Simulation summary

SiBiSe3 in P-31m by rVV10 → calculated band gap 0.49 eV
tetragonal Rb2TiCl4Br2 in No. 139, ε_biax = +2.4% in the (001) plane by MS0 → calculated band gap 2.40 eV
tetragonal BaScGeF in No. 129, ε_biax = +2% in the (110) plane by HSE06 → calculated band gap 1.23 eV
monoclinic Mg2As2S4BrCl in No. 8, in the Mg2Sb2S4BrCl lattice by B3LYP+SOC → calculated band gap 2.09 eV
orthorhombic LaYCu2Al6 in No. 38 by r2SCAN → calculated band gap 0.00 eV
BaSrF2Br2 in P4mm by MS1 → calculated band gap 5.61 eV
trigonal CaScLi2Ga2 in No. 164, ε_biax = +1.5% in the (0001) plane by HSE06 → calculated band gap 0.00 eV
Hf2AlO in P63/mmc by SCAN → calculated band gap 0.00 eV
monoclinic CaNb2O6 in No. 12 by HSE06 → calculated band gap 5.36 eV
Al5InAs6 in P-31m, -2% uniaxial strain along [1-100] by HSE06 → calculated band gap 0.00 eV
GaP by GW (G0W0@r²SCAN) → calculated band gap 2.27 eV [measured: band gap = 2.3 eV (p-type)]
CdZn5S3Te3 in P3m1, on the lattice of MgZn5S3Te3 by vdW-DF3-opt1 → calculated band gap 0.00 eV
tetragonal CaCuGeSi2 in No. 107, in the CaPtGeSi2 lattice by r2SCAN → calculated band gap 0.00 eV
tetragonal CsRbGeBr4 in No. 107, ε_biax = -2% in the (110) plane by LDA → calculated band gap 1.10 eV
trigonal Cd5HgS5Se in No. 156 by GW (G0W0@r²SCAN) → calculated band gap 1.01 eV
hexagonal YAgSi in No. 186 by PBEsol → calculated band gap 0.00 eV
LaCo2B2 in I4/mmm by BEEF-vdW → calculated band gap 0.00 eV [measured: band gap = 0 eV (metallic, no gap)]
rhombohedral CsErS2 in No. 166, (0001)-plane biaxial strain: +2.4%, cell clamped out of plane by r²SCAN0 → calculated band gap 3.99 eV
cubic V6WGe in No. 200 by HSE12 → calculated band gap 0.00 eV
PbGe9Si2 in P3m1 by PBEsol → calculated band gap 0.00 eV
monoclinic CoNi3Cu2 in No. 10 by HSE06 → calculated band gap 0.00 eV
tetragonal MgGa4 in No. 87 by HSE06 → calculated band gap 0.00 eV
Sc4N3 in I4/mmm by HSE06 → calculated band gap 0.00 eV
monoclinic Ag2TeS3 in No. 9 by HSE06 → calculated band gap 1.72 eV
monoclinic Pb2GeSiO8 in No. 12, in the Sn2GeSiO8 lattice by HSE06 (remark: doubtful: a control may not isolate what it is meant to, or may not be quite as described) → calculated band gap 2.29 eV
cubic AlIn3P4 in No. 215, ε_[111] = -2%, uniaxial by HSE06 → calculated band gap 2.01 eV [measured: AlIn3P4 (alloy, P63mc): band gap = 2.05 eV (nanostructure, 300 K, cathodoluminescence)]
RbMgBi in P4/nmm, -0.75% biaxial strain in the (110) plane by B1WC → calculated band gap 1.15 eV
trigonal Ti3S2Se4 in No. 156, ε_biax = -0.5% in the (0001) plane by r²SCAN+D3(BJ) → calculated band gap 0.00 eV
hexagonal ZnTa3B8 in No. 191, in the MgTa3B8 lattice by HISS+SOC → calculated band gap 0.00 eV
NiAl3 in C2/m, -1% uniaxial strain along [100] by HSE06 (remark: doubtful: it relaxed to a cell whose proportions differ from the given one's by over 8%) → calculated band gap 0.00 eV [measured: unstrained NiAl3 (Pnma): band gap = 0 eV (metallic, no gap)]
rhombohedral HgIn4As4S in No. 160 by TASK → calculated band gap 0.47 eV
MgCd3SeTe3 in Pmm2, -2% uniaxial strain along [010] by PBE0-1/3 → calculated band gap 2.84 eV